When AsP3O4F4 (space group P1) is calculated with r²SCAN+D3(BJ) (remark: doubtful: it relaxed to a cell whose proportions differ from the given one's by over 8%), the volume per atom is 15.9 Å³ per atom. We ran optB86b-vdW on NbCu5 (space group F-43m) (P = 6 GPa) and found that its volume per atom is 12.4 Å³ per atom. Experiment gives unstrained ScCuO2 (R-3m) a volume of 12.75 Å³/atom (diffraction). When rhombohedral ScCuO2 (under biaxial strain of +1% in the (11-20) plane) is calculated with MACE-MPA-0 (machine-learned potential), the volume per atom is 13.3 Å³ per atom. When Hf2WN3 (space group I4/mmm) is calculated with DFT-PBEsol, the volume per atom is 10.9 Å³ per atom. We ran DFT-PBEsol on ordered Cd0.25Hg0.75S0.25Te0.75 (space group Amm2) and found that its volume per atom is 31.9 Å³ per atom. We ran DFT-PBEsol on ordered Ba0.5Ca0.5F (space group R-3m) (-0.8% axial strain in the [11-20] direction) and found that its volume per atom is 25.5 Å³ per atom. When IrGaO4 (space group Cmmm) is calculated with SevenNet-0 (machine-learned potential), the volume per atom is 10.9 Å³ per atom. When Ta3Mn (space group Cmmm) is calculated with PET-OMat-S (machine-learned potential), the volume per atom is 16.5 Å³ per atom. When ordered Cd0.75Hg0.25S0.5Te0.5 (space group P3m1) (+1% axial strain in the [0001] direction) is calculated with DFT-r2SCAN, the volume per atom is 30.3 Å³ per atom. When tetragonal scheelite LuNbO4 (under biaxial strain of +0.5% in the (001) plane) is calculated with DFT-PBEsol, the volume per atom is 11.8 Å³ per atom. We ran DFT-r2SCAN on ordered Si0.25Ge0.75 (space group R3m) (under biaxial strain of +3% in the (0001) plane) and found that its volume per atom is 23.2 Å³ per atom. When LuSbI6 (space group C2) is calculated with HSE06+D3, the volume per atom is 43.9 Å³ per atom.